Relaxed structures from a DFT study of Li on Ga's site in GaP (F-43m)

They can include metastable forms and reference structures, such as a clean host or a free molecule. Learned potentials proposed many of the starting structures, and made any amorphous part.

A periodic cell (Ga26LiP27, charge -2), relaxed in r2SCAN:
54
Lattice="-8.178 0 8.178 0 8.178 8.178 -8.178 8.178 0" pbc="T T T"
P -4.09 4.106 4.088
P -6.823 6.823 4.074
P -9.55 9.549 4.078
Ga -8.184 8.187 5.437
Ga -2.721 2.741 5.456
Ga -5.46 5.478 5.454
P -6.809 4.086 6.811
P -9.543 6.815 6.813
P -4.077 6.819 6.822
P -12.276 9.549 6.805
P -6.816 9.543 6.815
P -9.54 12.289 6.817
Ga -8.177 5.444 8.177
Ga -10.917 8.188 8.172
Ga -5.44 8.185 8.182
Ga -13.659 10.88 8.218
Ga -8.18 10.924 8.177
Ga -10.89 13.652 8.23
Li -8.166 16.279 8.19
P -9.543 4.088 9.546
P -12.28 6.822 9.533
P -6.811 6.813 9.546
P -15.033 9.524 9.498
P -9.539 9.543 9.541
P -12.273 12.255 9.534
P -6.818 12.29 9.537
P -9.55 15.005 9.544
P -4.082 9.547 9.551
Ga -10.9 5.478 10.897
Ga -13.666 8.238 10.867
Ga -8.174 8.185 10.918
Ga -16.315 10.879 10.872
Ga -10.914 10.909 10.918
Ga -5.461 10.918 10.897
Ga -13.624 13.616 10.911
Ga -8.234 13.654 10.887
Ga -10.892 16.315 10.89
P -9.533 6.819 12.282
P -12.264 9.523 12.27
P -6.805 9.546 12.278
P -15.001 12.255 12.26
P -9.529 12.253 12.279
P -12.265 14.991 12.268
Ga -13.617 10.909 13.619
Ga -10.908 13.614 13.625
Ga -16.302 13.653 13.646
Ga -13.642 16.315 13.642
Ga -10.865 8.236 13.67
Ga -8.218 10.874 13.666
P -9.492 9.511 15.045
P -12.255 12.252 15.005
P -14.986 15.006 14.986
Ga -10.869 10.874 16.317
Ga -13.645 13.653 16.3

A periodic cell (Ga26LiP27, atomic moments summing to 1.1 μB), relaxed in r2SCAN with forces of up to 0.15 eV/Å left:
54
Lattice="-8.178 0 8.178 0 8.178 8.178 -8.178 8.178 0" pbc="T T T"
Ga -5.461 2.741 2.724
P -4.099 4.101 4.086
P -6.827 6.821 4.088
P -9.557 9.549 4.086
Ga -2.739 2.745 5.447
Ga -5.463 5.471 5.448
Ga -8.193 8.189 5.444
Ga -5.46 10.912 5.452
P -6.83 4.094 6.803
P -9.551 6.819 6.813
P -4.103 6.825 6.813
P -12.279 9.546 6.806
P -6.831 9.544 6.814
P -9.551 12.276 6.812
Ga -5.489 2.721 8.168
Ga -13.621 5.454 8.175
Ga -8.191 5.453 8.174
Ga -2.747 5.466 8.173
Ga -10.92 8.189 8.172
Ga -5.462 8.189 8.178
Ga -8.188 10.922 8.176
Li -8.179 16.229 8.184
P -9.556 4.093 9.54
P -12.275 6.824 9.541
P -6.833 6.82 9.536
P -14.997 9.541 9.538
P -9.55 9.545 9.535
P -4.099 9.546 9.539
P -12.289 12.251 9.544
P -6.823 12.274 9.54
P -9.61 14.937 9.605
Ga -8.186 2.716 10.872
Ga -10.912 5.472 10.902
Ga -5.474 5.457 10.891
Ga -13.651 8.218 10.894
Ga -8.188 8.189 10.908
Ga -2.744 8.188 10.902
Ga -10.917 10.907 10.908
Ga -8.197 13.634 10.915
P -9.553 6.825 12.268
P -12.273 9.538 12.277
P -6.822 9.547 12.265
P -9.55 12.245 12.281
P -15 12.251 12.253
P -12.274 14.974 12.262
Ga -8.188 5.466 13.619
Ga -5.457 8.186 13.616
Ga -10.908 13.626 13.633
Ga -10.883 8.23 13.664
Ga -8.214 10.878 13.663
P -14.926 14.929 14.93
P -9.506 9.502 15.036
P -12.255 12.244 14.994
Ga -10.874 10.878 16.333

A periodic cell (Ga26LiP27, charge -1, atomic moments summing to 0.6 μB), relaxed in r2SCAN with forces of up to 0.15 eV/Å left:
54
Lattice="-8.178 0 8.178 0 8.178 8.178 -8.178 8.178 0" pbc="T T T"
Ga -5.46 2.747 2.718
P -4.096 4.105 4.086
P -6.823 6.827 4.075
P -9.544 9.554 4.078
Ga -2.729 2.747 5.448
Ga -8.183 8.194 5.439
Ga -5.464 5.482 5.451
P -6.814 4.089 6.81
P -9.545 6.825 6.812
P -4.087 6.823 6.815
P -12.278 9.555 6.811
P -6.814 9.553 6.807
P -9.545 12.281 6.811
Ga -8.181 5.455 8.172
Ga -10.917 8.196 8.173
Ga -5.45 8.192 8.175
Ga -13.668 10.893 8.216
Ga -8.182 10.924 8.173
Ga -10.908 13.648 8.204
Li -8.163 16.286 8.189
P -9.544 4.093 9.541
P -12.277 6.826 9.533
P -6.819 6.822 9.54
P -15.035 9.515 9.498
P -9.547 9.553 9.542
P -4.088 9.553 9.536
P -12.282 12.259 9.536
P -6.821 12.282 9.536
P -9.571 14.966 9.561
Ga -10.906 5.479 10.896
Ga -5.452 5.461 10.902
Ga -13.662 8.244 10.869
Ga -8.18 8.195 10.91
Ga -2.713 8.185 10.881
Ga -16.317 10.893 10.864
Ga -10.92 10.918 10.917
Ga -8.217 13.647 10.901
P -14.998 12.26 12.25
P -9.539 6.822 12.27
P -12.265 9.526 12.27
P -6.817 9.555 12.271
P -9.54 12.255 12.283
P -12.268 15.003 12.264
Ga -5.473 8.183 13.642
Ga -13.617 10.92 13.613
Ga -16.327 13.648 13.627
Ga -10.908 13.636 13.626
Ga -10.871 8.237 13.663
Ga -8.223 10.886 13.669
P -9.495 9.5 15.041
P -12.25 12.254 14.995
P -14.971 14.966 14.965
Ga -10.864 10.886 16.314
Ga -13.632 13.645 16.32

A periodic cell (Ga63LiP64, charge -2), relaxed in r2SCAN:
128
Lattice="-10.904 0 10.904 0 10.904 10.904 -10.904 10.904 0" pbc="T T T"
P -4.089 4.091 4.088
P -6.818 6.819 4.087
P -9.546 9.541 4.068
P -12.272 12.267 4.072
Ga -8.193 8.193 5.438
Ga -10.908 10.904 5.425
Ga -13.621 13.621 5.441
Ga -5.454 5.458 5.451
P -6.817 4.091 6.815
P -9.542 6.811 6.809
P -4.088 6.819 6.816
P -12.267 9.542 6.81
P -6.812 9.539 6.81
P -14.999 12.266 6.808
P -9.546 12.263 6.81
P -12.269 14.999 6.809
Ga -8.19 5.445 8.188
Ga -10.909 8.173 8.173
Ga -5.442 8.192 8.19
Ga -13.636 10.901 8.172
Ga -8.174 10.907 8.172
Ga -16.366 13.622 8.186
Ga -10.903 13.635 8.171
Ga -13.619 16.37 8.188
P -9.539 4.073 9.539
P -12.265 6.808 9.543
P -6.811 6.811 9.541
P -14.998 9.542 9.541
P -9.541 9.538 9.539
P -4.072 9.54 9.544
P -17.735 12.267 9.536
P -12.269 12.267 9.539
P -6.812 12.263 9.545
P -14.998 14.999 9.539
P -9.544 14.995 9.543
P -12.267 17.737 9.542
Ga -10.904 5.425 10.904
Ga -13.635 8.173 10.9
Ga -8.175 8.173 10.907
Ga -16.382 10.904 10.901
Ga -10.905 10.904 10.904
Ga -5.428 10.903 10.907
Ga -19.11 13.602 10.948
Ga -13.636 13.635 10.905
Ga -8.173 13.635 10.902
Ga -16.359 16.353 10.92
Ga -10.905 16.38 10.903
Li -10.899 21.767 10.91
Ga -13.61 19.103 10.955
P -20.461 12.259 12.25
P -12.27 4.073 12.268
P -14.999 6.811 12.267
P -9.544 6.808 12.265
P -17.738 9.541 12.262
P -12.269 9.538 12.268
P -6.812 9.541 12.267
P -14.998 12.263 12.263
P -9.54 12.268 12.269
P -4.075 12.267 12.271
P -17.718 14.991 12.261
P -12.266 14.995 12.265
P -6.811 14.999 12.268
P -15.001 17.708 12.265
P -9.544 17.738 12.264
P -12.273 20.449 12.268
Ga -13.62 5.445 13.619
Ga -16.369 8.192 13.616
Ga -10.901 8.173 13.634
Ga -13.635 10.907 13.635
Ga -8.174 10.901 13.635
Ga -19.114 10.954 13.597
Ga -21.764 13.602 13.601
Ga -16.367 13.628 13.632
Ga -10.907 13.635 13.636
Ga -5.444 13.622 13.62
Ga -19.081 16.343 13.631
Ga -13.635 16.359 13.635
Ga -8.191 16.371 13.617
Ga -16.351 19.075 13.633
Ga -10.959 19.105 13.606
Ga -13.613 21.76 13.611
P -12.267 6.811 14.998
P -14.998 9.539 14.997
P -9.542 9.541 14.998
P -17.718 12.257 14.995
P -12.263 12.263 14.998
P -6.81 12.266 14.998
P -20.452 14.991 14.993
P -14.992 14.983 14.993
P -9.54 14.999 14.997
P -17.721 17.713 14.992
P -12.265 17.709 15
P -15 20.443 14.999
Ga -19.08 13.629 16.345
Ga -13.634 19.074 16.35
Ga -13.618 8.192 16.367
Ga -16.356 10.919 16.356
Ga -10.902 10.904 16.382
Ga -13.632 13.627 16.368
Ga -8.188 13.622 16.364
Ga -16.356 16.348 16.357
Ga -21.792 16.353 16.353
Ga -10.921 16.353 16.359
Ga -19.079 19.074 16.362
Ga -16.357 21.79 16.356
P -12.264 9.54 17.738
P -14.993 12.255 17.72
P -9.537 12.267 17.735
P -17.72 14.983 17.721
P -12.26 14.989 17.72
P -20.448 17.709 17.712
P -14.991 17.712 17.721
P -17.713 20.443 17.712
Ga -13.597 10.951 19.116
Ga -16.345 13.628 19.08
Ga -10.949 13.599 19.113
Ga -13.631 16.342 19.081
Ga -19.078 16.359 19.077
Ga -21.757 19.103 19.103
Ga -16.362 19.074 19.078
Ga -19.101 21.759 19.1
P -17.712 17.708 20.447
P -20.443 20.449 20.441
P -12.248 12.253 20.466
P -14.993 14.989 20.453
Ga -13.601 13.599 21.764
Ga -16.353 16.353 21.792
Ga -19.105 19.104 21.754

A periodic cell (Ga63LiP64, atomic moments summing to 1.2 μB), relaxed in r2SCAN:
128
Lattice="-10.904 0 10.904 0 10.904 10.904 -10.904 10.904 0" pbc="T T T"
Ga -5.443 5.445 0.004
Ga -5.449 2.726 2.722
Ga -8.178 5.456 2.726
Ga -10.913 8.185 2.73
P -4.09 4.089 4.088
P -6.815 6.817 4.089
P -9.533 9.538 4.091
P -12.269 12.265 4.088
Ga -2.725 2.728 5.448
Ga -0.005 5.449 5.446
Ga -10.903 10.902 5.442
Ga -5.452 0.004 5.451
Ga -10.901 5.445 5.46
Ga -5.454 5.458 5.45
Ga -13.627 8.175 5.453
Ga -8.178 8.182 5.454
Ga -5.449 10.905 5.455
P -6.816 4.089 6.814
P -9.541 6.811 6.816
P -4.09 6.817 6.814
P -12.266 9.539 6.814
P -6.813 9.54 6.814
P -14.994 12.265 6.813
P -9.541 12.265 6.812
P -12.268 14.994 6.814
Ga -5.455 2.728 8.178
Ga -8.185 5.447 8.181
Ga -2.726 5.46 8.178
Ga -16.355 8.175 8.181
Ga -10.905 8.176 8.177
Ga -5.45 8.185 8.179
Ga -13.631 10.903 8.176
Ga -8.175 10.906 8.175
Ga -10.902 13.633 8.175
P -9.545 4.073 9.537
P -12.265 6.809 9.542
P -6.817 6.813 9.54
P -14.993 9.538 9.54
P -9.542 9.541 9.539
P -4.085 9.544 9.533
P -17.718 12.265 9.538
P -12.268 12.268 9.539
P -6.812 12.265 9.542
P -14.993 14.994 9.54
P -9.541 14.995 9.542
P -12.267 17.724 9.54
Ga -10.904 5.437 10.904
Ga -5.459 5.449 10.897
Ga -19.079 8.185 10.897
Ga -13.63 8.175 10.903
Ga -8.18 8.178 10.903
Ga -2.721 8.196 10.91
Ga -16.364 10.901 10.904
Ga -10.905 10.906 10.904
Ga -5.441 10.903 10.905
Ga -19.103 13.607 10.917
Ga -13.633 13.633 10.906
Ga -8.174 13.633 10.903
Ga -10.902 16.37 10.906
Li -10.91 21.757 10.899
P -12.27 4.073 12.263
P -14.991 6.811 12.268
P -9.545 6.811 12.264
P -17.716 9.539 12.275
P -12.269 9.541 12.267
P -6.816 9.54 12.265
P -20.42 12.265 12.294
P -14.996 12.265 12.267
P -9.542 12.269 12.267
P -4.084 12.268 12.266
P -17.718 14.988 12.268
P -12.267 14.995 12.267
P -6.813 14.993 12.268
P -15.003 17.707 12.268
P -9.537 17.722 12.271
P -12.308 20.402 12.323
Ga -13.625 5.447 13.624
Ga -8.184 5.447 13.623
Ga -16.355 8.182 13.63
Ga -10.905 8.178 13.629
Ga -5.456 8.178 13.625
Ga -19.085 10.929 13.627
Ga -13.633 10.906 13.634
Ga -8.178 10.904 13.629
Ga -21.794 13.609 13.61
Ga -16.361 13.627 13.631
Ga -10.906 13.633 13.634
Ga -13.629 16.359 13.632
Ga -13.631 21.801 13.628
P -12.267 6.812 14.991
P -14.994 9.54 14.995
P -9.543 9.541 14.992
P -17.705 12.26 15.006
P -12.267 12.265 14.996
P -6.814 12.264 14.994
P -20.445 14.989 14.995
P -14.993 14.988 14.994
P -9.539 14.993 14.995
P -17.722 17.712 14.99
P -12.264 17.702 15.008
P -15.003 20.433 15.003
Ga -19.08 13.627 16.35
Ga -13.628 8.185 16.358
Ga -8.183 8.178 16.352
Ga -10.903 10.903 16.366
Ga -13.631 13.627 16.364
Ga -8.182 13.629 16.359
Ga -16.357 16.355 16.355
P -12.275 9.544 17.721
P -15.004 12.261 17.708
P -9.543 12.268 17.723
P -17.718 14.988 17.719
P -12.266 14.991 17.715
P -20.443 17.706 17.71
P -14.99 17.711 17.721
P -17.708 20.434 17.709
Ga -10.897 8.195 19.084
Ga -13.618 10.948 19.093
Ga -8.179 10.898 19.079
Ga -16.348 13.628 19.082
Ga -10.943 13.606 19.101
Ga -13.627 16.347 19.084
Ga -19.08 16.359 19.083
P -12.266 12.25 20.445
P -14.996 14.991 20.445
P -17.704 17.702 20.448
P -20.388 20.401 20.4
Ga -13.611 13.606 21.77

A periodic cell (Ga63LiP64, charge -1, atomic moments summing to 0.6 μB), relaxed in r2SCAN:
128
Lattice="-10.904 0 10.904 0 10.904 10.904 -10.904 10.904 0" pbc="T T T"
P -4.088 4.086 4.088
P -6.816 6.814 4.088
P -9.538 9.54 4.074
P -12.259 12.27 4.075
Ga -8.187 8.188 5.443
Ga -10.902 10.902 5.431
Ga -13.622 13.624 5.442
Ga -5.454 5.455 5.451
P -6.818 4.086 6.817
P -9.541 6.809 6.811
P -4.089 6.813 6.815
P -12.265 9.542 6.812
P -6.811 9.536 6.81
P -14.997 12.263 6.811
P -9.541 12.263 6.81
P -12.268 14.993 6.809
Ga -8.188 5.446 8.188
Ga -10.905 8.174 8.174
Ga -5.444 8.187 8.186
Ga -13.633 10.901 8.176
Ga -8.172 10.905 8.172
Ga -16.365 13.624 8.186
Ga -10.901 13.633 8.172
Ga -13.626 16.36 8.182
P -9.541 4.072 9.541
P -12.264 6.81 9.544
P -6.811 6.809 9.542
P -14.996 9.542 9.544
P -9.539 9.538 9.54
P -4.075 9.539 9.537
P -17.733 12.27 9.548
P -12.268 12.268 9.54
P -6.809 12.263 9.542
P -14.999 14.993 9.541
P -9.54 14.993 9.541
P -12.27 17.72 9.538
Ga -10.903 5.432 10.904
Ga -13.633 8.174 10.903
Ga -8.175 8.174 10.906
Ga -16.377 10.902 10.907
Ga -10.904 10.903 10.904
Ga -5.431 10.901 10.902
Ga -13.636 13.633 10.907
Ga -8.172 13.633 10.902
Ga -16.361 16.351 10.915
Ga -10.904 16.372 10.904
Ga -13.62 19.092 10.931
Li -10.896 21.787 10.91
Ga -19.111 13.612 10.952
P -12.266 4.072 12.267
P -14.996 6.809 12.268
P -9.543 6.81 12.266
P -17.733 9.54 12.27
P -12.269 9.538 12.27
P -6.811 9.541 12.266
P -20.457 12.252 12.256
P -14.998 12.263 12.267
P -9.54 12.267 12.269
P -4.074 12.27 12.26
P -17.718 14.992 12.266
P -12.267 14.993 12.268
P -6.809 14.992 12.268
P -15.003 17.704 12.266
P -9.538 17.721 12.27
P -12.284 20.407 12.283
Ga -13.62 5.445 13.62
Ga -16.365 8.187 13.621
Ga -10.902 8.174 13.634
Ga -13.636 10.905 13.637
Ga -8.176 10.9 13.633
Ga -19.106 10.953 13.606
Ga -21.758 13.613 13.601
Ga -16.366 13.629 13.635
Ga -10.907 13.633 13.637
Ga -5.443 13.624 13.622
Ga -19.081 16.35 13.631
Ga -13.634 16.358 13.636
Ga -8.183 16.36 13.625
Ga -16.352 19.08 13.629
Ga -10.932 19.092 13.621
Ga -13.603 21.796 13.604
P -12.266 6.808 14.997
P -14.997 9.536 14.998
P -9.543 9.541 14.998
P -17.713 12.255 14.999
P -12.266 12.263 14.999
P -6.811 12.262 14.997
P -20.446 14.993 14.995
P -14.993 14.984 14.996
P -9.54 14.993 14.999
P -17.719 17.716 14.993
P -12.264 17.704 15.004
P -14.991 20.441 14.992
Ga -19.077 13.629 16.346
Ga -13.622 8.187 16.364
Ga -16.355 10.914 16.357
Ga -10.906 10.902 16.378
Ga -13.633 13.628 16.369
Ga -8.186 13.624 16.365
Ga -21.797 16.351 16.351
Ga -16.355 16.354 16.357
Ga -10.914 16.35 16.362
Ga -19.083 19.08 16.36
Ga -13.628 19.079 16.353
Ga -16.356 21.802 16.356
P -12.27 9.538 17.733
P -14.996 12.254 17.716
P -9.547 12.27 17.734
P -17.717 14.984 17.719
P -12.264 14.992 17.72
P -20.447 17.704 17.709
P -14.99 17.715 17.722
P -17.72 20.441 17.721
Ga -13.604 10.952 19.107
Ga -16.344 13.628 19.079
Ga -10.953 13.61 19.114
Ga -13.629 16.348 19.083
Ga -19.076 16.359 19.078
Ga -21.78 19.091 19.091
Ga -16.358 19.079 19.085
Ga -19.109 21.795 19.109
P -14.993 14.992 20.448
P -17.707 17.704 20.448
P -20.43 20.406 20.429
P -12.252 12.246 20.46
Ga -13.598 13.61 21.759
Ga -16.35 16.35 21.799
Ga -19.092 19.092 21.781

A periodic cell (Ga26LiP27), relaxed in HSE06 with forces of up to 0.15 eV/Å left:
54
Lattice="-8.178 0 8.178 0 8.178 8.178 -8.178 8.178 0" pbc="T T T"
Ga -5.441 5.451 0.009
Ga -2.749 0.029 2.727
Ga -5.462 2.735 2.726
Ga -8.183 5.45 2.744
P -4.102 4.103 4.085
P -6.819 6.827 4.085
P -9.549 9.545 4.091
Ga -5.457 0.033 5.436
Ga -2.739 2.742 5.441
Ga -0.03 5.463 5.435
Ga -5.467 5.466 5.452
Ga -8.186 8.183 5.45
P -6.834 4.09 6.804
P -9.552 6.817 6.813
P -4.1 6.833 6.799
P -12.267 9.548 6.812
P -6.823 9.548 6.812
P -9.552 12.269 6.814
Ga -5.489 2.717 8.162
Ga -8.19 5.452 8.174
Ga -2.751 5.466 8.155
Ga -10.914 8.182 8.179
Ga -5.459 8.184 8.175
Ga -8.188 10.91 8.179
Li -8.176 16.228 8.187
P -9.56 4.09 9.53
P -12.275 6.825 9.549
P -6.828 6.819 9.534
P -14.999 9.549 9.547
P -9.554 9.547 9.544
P -4.1 9.555 9.53
P -12.288 12.255 9.538
P -6.824 12.27 9.541
P -9.622 14.921 9.621
Ga -8.195 2.722 10.877
Ga -10.908 5.464 10.901
Ga -5.472 5.454 10.892
Ga -13.648 8.218 10.893
Ga -8.189 8.183 10.904
Ga -10.918 10.91 10.91
P -9.564 6.835 12.268
P -12.268 9.535 12.27
P -6.836 9.554 12.264
P -15.001 12.256 12.259
P -9.547 12.252 12.279
P -12.278 14.978 12.265
Ga -13.631 10.907 13.625
Ga -10.909 13.624 13.633
Ga -10.879 8.241 13.666
Ga -8.223 10.877 13.667
P -14.916 14.916 14.913
P -9.498 9.498 15.042
P -12.264 12.252 14.994
Ga -10.875 10.876 16.321

A periodic cell (Ga26LiP27, charge -1, net moment 1 μB), relaxed in HSE06 with forces of up to 0.12 eV/Å left:
54
Lattice="-8.178 0 8.178 0 8.178 8.178 -8.178 8.178 0" pbc="T T T"
Ga -2.715 0.02 2.707
Ga -5.457 2.739 2.724
P -4.091 4.109 4.081
P -6.811 6.827 4.071
P -9.536 9.562 4.075
Ga -2.732 2.741 5.446
Ga -8.179 8.189 5.433
Ga -5.471 0.02 5.464
Ga -10.902 5.455 5.453
Ga -5.464 5.473 5.454
P -6.819 4.087 6.812
P -9.538 6.827 6.815
P -4.079 6.826 6.802
P -6.819 9.549 6.812
P -12.278 9.559 6.822
P -9.547 12.281 6.807
Ga -8.184 5.449 8.178
Ga -2.735 5.468 8.195
Ga -10.919 8.185 8.178
Ga -5.441 8.189 8.17
Ga -13.672 10.896 8.222
Ga -8.182 10.924 8.175
Li -8.164 16.288 8.188
P -9.547 4.081 9.539
P -12.285 6.829 9.547
P -6.819 6.829 9.532
P -15.038 9.515 9.494
P -9.544 9.548 9.539
P -4.083 9.561 9.53
P -12.278 12.261 9.538
P -6.815 12.282 9.54
P -9.579 14.958 9.566
Ga -10.898 5.477 10.891
Ga -5.459 5.458 10.897
Ga -8.186 8.185 10.913
Ga -13.667 8.253 10.868
Ga -16.308 10.895 10.862
Ga -10.916 10.914 10.915
Ga -8.207 13.647 10.903
P -9.554 6.829 12.281
P -12.267 9.528 12.265
P -6.83 9.558 12.273
P -14.994 12.261 12.258
P -9.536 12.261 12.276
P -12.269 14.995 12.265
Ga -8.157 5.469 13.621
Ga -13.618 10.911 13.618
Ga -10.871 8.254 13.666
Ga -8.231 10.887 13.672
P -9.489 9.5 15.044
P -12.259 12.262 14.995
P -14.966 14.958 14.956
Ga -10.864 10.886 16.301
Ga -13.63 13.648 16.329

A periodic cell (Ga26LiP27, charge -2), relaxed in HSE06:
54
Lattice="-8.178 0 8.178 0 8.178 8.178 -8.178 8.178 0" pbc="T T T"
P -4.09 4.106 4.088
P -6.823 6.823 4.074
P -9.55 9.549 4.078
Ga -8.184 8.187 5.437
Ga -2.721 2.741 5.456
Ga -5.46 5.478 5.454
P -6.809 4.086 6.811
P -9.543 6.815 6.813
P -4.077 6.819 6.822
P -12.276 9.549 6.805
P -6.816 9.543 6.815
P -9.54 12.289 6.817
Ga -8.177 5.444 8.177
Ga -10.917 8.188 8.172
Ga -5.44 8.185 8.182
Ga -13.659 10.88 8.218
Ga -8.18 10.924 8.177
Ga -10.89 13.652 8.23
Li -8.166 16.279 8.19
P -9.543 4.088 9.546
P -12.28 6.822 9.533
P -6.811 6.813 9.546
P -15.033 9.524 9.498
P -9.539 9.543 9.541
P -12.273 12.255 9.534
P -6.818 12.29 9.537
P -9.55 15.005 9.544
P -4.082 9.547 9.551
Ga -10.9 5.478 10.897
Ga -13.666 8.238 10.867
Ga -8.174 8.185 10.918
Ga -16.315 10.879 10.872
Ga -10.914 10.909 10.918
Ga -5.461 10.918 10.897
Ga -13.624 13.616 10.911
Ga -8.234 13.654 10.887
Ga -10.892 16.315 10.89
P -9.533 6.819 12.282
P -12.264 9.523 12.27
P -6.805 9.546 12.278
P -15.001 12.255 12.26
P -9.529 12.253 12.279
P -12.265 14.991 12.268
Ga -13.617 10.909 13.619
Ga -10.908 13.614 13.625
Ga -16.302 13.653 13.646
Ga -13.642 16.315 13.642
Ga -10.865 8.236 13.67
Ga -8.218 10.874 13.666
P -9.492 9.511 15.045
P -12.255 12.252 15.005
P -14.986 15.006 14.986
Ga -10.869 10.874 16.317
Ga -13.645 13.653 16.3

A periodic cell (Ga26LiP27), relaxed in DD-RSH-CAM with forces of up to 0.13 eV/Å left:
54
Lattice="-8.178 0 8.178 0 8.178 8.178 -8.178 8.178 0" pbc="T T T"
Ga -5.442 5.452 0.009
Ga -2.748 0.029 2.725
Ga -5.462 2.736 2.725
Ga -8.183 5.451 2.743
P -4.102 4.103 4.085
P -6.819 6.828 4.083
P -9.549 9.547 4.091
Ga -5.458 0.033 5.437
Ga -2.738 2.742 5.442
Ga -0.029 5.465 5.436
Ga -8.186 8.183 5.45
Ga -5.467 5.467 5.451
P -6.834 4.091 6.802
P -9.552 6.818 6.813
P -4.099 6.834 6.798
P -12.267 9.549 6.812
P -6.823 9.549 6.812
P -9.552 12.271 6.815
Ga -5.492 2.714 8.161
Ga -8.19 5.451 8.174
Ga -2.75 5.467 8.156
Ga -10.914 8.182 8.179
Ga -5.459 8.184 8.175
Ga -8.188 10.911 8.179
Li -8.173 16.222 8.189
P -9.561 4.09 9.53
P -12.276 6.826 9.549
P -6.828 6.82 9.534
P -15.007 9.541 9.538
P -9.555 9.547 9.544
P -4.1 9.556 9.529
P -12.289 12.254 9.535
P -6.824 12.272 9.54
P -9.617 14.927 9.615
Ga -8.195 2.719 10.873
Ga -10.909 5.465 10.902
Ga -5.472 5.453 10.892
Ga -13.65 8.219 10.891
Ga -8.189 8.183 10.905
Ga -10.919 10.91 10.91
P -9.565 6.836 12.269
P -12.268 9.533 12.271
P -6.836 9.556 12.264
P -15.004 12.255 12.258
P -9.545 12.25 12.28
P -12.278 14.98 12.265
Ga -13.631 10.907 13.624
Ga -10.909 13.624 13.633
Ga -10.875 8.242 13.67
Ga -8.223 10.873 13.671
P -14.922 14.923 14.919
P -12.262 12.25 14.997
P -9.487 9.488 15.053
Ga -10.871 10.872 16.322

A periodic cell (Ga26LiP27, charge -1, net moment 1 μB), relaxed in DD-RSH-CAM:
54
Lattice="-8.178 0 8.178 0 8.178 8.178 -8.178 8.178 0" pbc="T T T"
Ga -2.713 0.021 2.705
Ga -5.458 2.74 2.723
P -4.091 4.109 4.081
P -6.81 6.828 4.069
P -9.535 9.564 4.074
Ga -2.732 2.741 5.446
Ga -8.178 8.188 5.433
Ga -5.472 0.022 5.465
Ga -10.903 5.455 5.452
Ga -5.464 5.473 5.453
P -6.819 4.087 6.811
P -9.538 6.828 6.814
P -4.078 6.827 6.801
P -6.818 9.55 6.811
P -12.278 9.561 6.823
P -9.547 12.282 6.807
Ga -8.183 5.447 8.178
Ga -2.734 5.469 8.194
Ga -10.92 8.185 8.179
Ga -5.44 8.189 8.169
Ga -13.676 10.893 8.223
Ga -8.182 10.924 8.175
Li -8.164 16.28 8.189
P -9.548 4.081 9.54
P -12.287 6.83 9.548
P -6.82 6.829 9.533
P -15.048 9.506 9.485
P -9.545 9.549 9.539
P -4.083 9.563 9.529
P -12.279 12.261 9.536
P -6.816 12.284 9.54
P -9.575 14.963 9.561
Ga -10.899 5.477 10.891
Ga -5.458 5.459 10.898
Ga -8.186 8.185 10.914
Ga -13.67 8.255 10.865
Ga -16.307 10.892 10.858
Ga -10.917 10.914 10.916
Ga -8.207 13.649 10.902
P -9.555 6.83 12.282
P -12.267 9.524 12.265
P -6.83 9.56 12.273
P -14.996 12.261 12.257
P -9.534 12.261 12.277
P -12.269 15 12.265
Ga -8.158 5.47 13.622
Ga -13.617 10.911 13.617
Ga -10.867 8.255 13.669
Ga -8.233 10.884 13.676
P -12.258 12.261 14.998
P -14.97 14.963 14.961
P -9.479 9.49 15.054
Ga -10.86 10.883 16.3
Ga -13.631 13.649 16.329

A periodic cell (Ga26LiP27, charge -2), relaxed in DD-RSH-CAM:
54
Lattice="-8.178 0 8.178 0 8.178 8.178 -8.178 8.178 0" pbc="T T T"
P -4.09 4.104 4.087
P -6.816 6.822 4.064
P -9.545 9.551 4.073
Ga -8.18 8.183 5.433
Ga -2.72 2.736 5.456
Ga -5.46 5.477 5.456
P -6.809 4.082 6.809
P -9.541 6.814 6.813
P -4.069 6.82 6.815
P -6.813 9.544 6.814
P -12.279 9.551 6.811
P -9.541 12.293 6.815
Ga -8.179 5.437 8.179
Ga -10.92 8.182 8.176
Ga -5.435 8.183 8.18
Ga -13.666 10.876 8.223
Ga -8.178 10.924 8.178
Ga -10.886 13.657 8.232
Li -8.165 16.275 8.19
P -9.548 4.08 9.547
P -12.29 6.822 9.54
P -6.812 6.814 9.543
P -15.044 9.516 9.487
P -9.542 9.544 9.544
P -4.075 9.552 9.546
P -12.272 12.256 9.527
P -6.817 12.296 9.54
P -9.545 15.017 9.537
Ga -10.898 5.477 10.896
Ga -13.672 8.248 10.861
Ga -8.175 8.182 10.922
Ga -16.309 10.876 10.866
Ga -10.917 10.91 10.921
Ga -5.461 10.913 10.895
Ga -13.623 13.613 10.911
Ga -8.237 13.659 10.882
Ga -10.891 16.316 10.888
P -9.541 6.821 12.29
P -12.263 9.514 12.27
P -6.81 9.551 12.282
P -15.007 12.256 12.262
P -9.521 12.254 12.277
P -12.266 14.994 12.269
Ga -13.613 10.909 13.616
Ga -10.908 13.611 13.624
Ga -16.301 13.658 13.649
Ga -13.645 16.317 13.645
Ga -10.858 8.245 13.678
Ga -8.226 10.869 13.674
P -12.257 12.254 15.011
P -14.994 15.016 14.992
P -9.479 9.5 15.057
Ga -10.862 10.869 16.308
Ga -13.65 13.658 16.298
